DFT results

| Formula | Space group | Case | expt. | Method | Remark | Result |
|---|---|---|---|---|---|---|
| ordered Sn0.4Si0.6 | Imm2, orthorhombic | - | - | GGA-PBEsol | - | volume 25.2 Å³/atom |
| titanium monosulfide | P63/mmc, hexagonal | - | volume 15.18 Å³/atom (diffraction) | GGA-PBE | - | volume 14.9 Å³/atom |
| ScNi5 | P6/mmm, hexagonal | (10-10)-plane biaxial strain: +2.4% | - | DFT-LDA | - | magnetic moment 0.26 μB/atom |
| Ag5CuSn2 | Pmm2 | -3% biaxial strain in the (010) plane, other dimensions held | - | PET-OMat-S (machine-learned potential) | - | energy relative to the unstrained cell 18.46 meV/atom; mean in-plane stress, positive in tension -5.795 GPa |
| InGaAlAs3 | Imm2 | - | - | DFT-LDA | - | volume 24.3 Å³/atom |
| ordered Zr0.75Ti0.25N | P4/mmm, tetragonal | (001)-plane biaxial strain: +0.75% | - | GGA-PBE | - | density of states within about 0.2 eV of the Fermi level 0.384 states/eV per atom; energy relative to the unstrained cell 2.282 meV/atom; mean in-plane stress, positive in tension 4.048 GPa |
| ZrTiN2 | P-6m2 | -0.75% biaxial strain in the (0001) plane | - | PET-OMAD-S (machine-learned potential) | - | volume 10.4 Å³/atom |
| hcp copper | - | - | - | r²SCAN | - | density of states within about 0.2 eV of the Fermi level 0.308 states/eV per atom; mean Fermi velocity 10.21 10⁵ m/s |
| BaSrCa2Sn2 | Pmn21, orthorhombic | - | - | GGA-PBEsol | - | volume 35.2 Å³/atom |
| NaGaS2 | I-42d, tetragonal | - | - | PET-MAD-S 1.6 (machine-learned potential) | - | formation energy -1.16 eV/atom |
| ordered W0.25Mo0.75C | Pmm2, orthorhombic | - | - | DFT-LDA | - | density of states within about 0.2 eV of the Fermi level 0.208 states/eV per atom |
| FeNiO2 | P4/mmm, tetragonal | - | - | GGA-PBE | - | volume 9.8 Å³/atom |
| GaAl4PAs4 | R3m | +2% biaxial strain in the (0001) plane | - | GGA-PBE | - | energy relative to the unstrained cell 8.674 meV/atom; mean in-plane stress, positive in tension 2.927 GPa |
| ordered Ge0.75Si0.25O2 | C2/m, monoclinic | under uniaxial strain of +0.75% in the [100] direction | - | rigid-ion Morse (force field) | - | volume 9.2 Å³/atom |
| RuSi2 | Fm-3m | on the lattice of CoSi2 | - | optB88-vdW | - | density of states within about 0.2 eV of the Fermi level 0.609 states/eV per atom; mean Fermi velocity 6.507 10⁵ m/s |
| TaVO5 | Pm, monoclinic | P = 1.5 GPa | - | GGA-PBEsol | doubtful | electron effective mass 1.16 m_e |
| dinickel boride | I4/mcm, tetragonal | - | volume 8.82 Å³/atom (diffraction) | GGA-PBE | - | volume 8.8 Å³/atom |
| NbMoW2S4Se4 | P-6m2, hexagonal | - | - | PBE+D3(BJ) | - | density 7.361 g/cm³; mean distance to the nearest neighbour 2.485 Å; lattice constant a 3.253 Å; lattice constant c 24.63 Å; mean distance from the Mo site to its 6 nearest neighbours 2.423 Å |
| Ga4N2PAs | P3m1, trigonal | under uniaxial strain of +0.75% in the [0001] direction | - | GGA-PBE | - | density of states within about 0.2 eV of the Fermi level 0.080 states/eV per atom; energy relative to the unstrained cell 0.566 meV/atom; uniaxial stress, positive in tension 1.358 GPa |
| hcp thulium | - | (0001)-plane biaxial strain: -1.5% | unstrained Tm (P63/mmc): band gap 0 eV (a metal, no gap) | DFT-LDA | - | theoretical band gap 0.00 eV |
| scandium aluminate | R32, rhombohedral | ordered R32 structure with 75% unlike-atom pairs | ScAlO3 (Pnma): volume 9.30 Å³/atom (293 K, diffraction) | MACE-MPA-0 (machine-learned potential) | - | volume 10.3 Å³/atom |
| W2Mo2S5Se3 | P3m1, trigonal | (0001)-plane biaxial strain: -1.5% | - | GFN1-xTB (tight binding) | doubtful: it relaxed to a cell whose proportions differ from the given one's by over 8% | energy relative to the unstrained cell 5.067 meV/atom; mean in-plane stress, positive in tension -3.125 GPa |
| lanthanum tritelluride | - | atomically thin sheet | - | HSE | - | theoretical band gap 0.00 eV |
| Al4Te2SeS | P3m1 | - | - | HSE06@PBE | - | theoretical band gap 1.55 eV |
| TeMoO6 | - | sheet, +4.5% biaxial strain in its plane | - | GGA-PBEsol | doubtful | shortest distance from Te to its first shell of neighbours 1.765 Å; longest distance from Te to its first shell of neighbours 2.112 Å |
| Ag2Cu3NiSn2 | R3m, rhombohedral | P = 3 GPa | - | vdW-DF-cx | - | density of states within about 0.2 eV of the Fermi level 0.326 states/eV per atom |
| ordered Ge0.5Si0.5O2 | I-4, tetragonal | - | - | MS2 | - | electron effective mass 0.55 m_e |
| ordered Hg0.2Cd0.8Te | I-4, tetragonal | constrained to the HgZn4Te5 lattice | - | GGA-PBE | - | electron effective mass 0.07 m_e |
| MnAsO4F | Pnma | - | - | r²SCAN | - | magnetic moment 0.43 μB/atom |
| ordered Zr0.25Ti0.75Si | Pm, monoclinic | under uniaxial strain of -1.2% in the [100] direction | - | GGA-PBEsol | - | volume 15.2 Å³/atom |
| ordered W0.25Mo0.75 | C2/m, monoclinic | (010)-plane biaxial strain: -1.5% | - | r²SCAN | - | theoretical band gap 0.00 eV |
| PdCoOSe | R3m, rhombohedral | under uniaxial strain of +0.75% in the [0001] direction | - | GGA-PBEsol | - | density of states within about 0.2 eV of the Fermi level 0.757 states/eV per atom; mean Fermi velocity 1.944 10⁵ m/s; energy relative to the unstrained cell 0.828 meV/atom; uniaxial stress, positive in tension 2.140 GPa |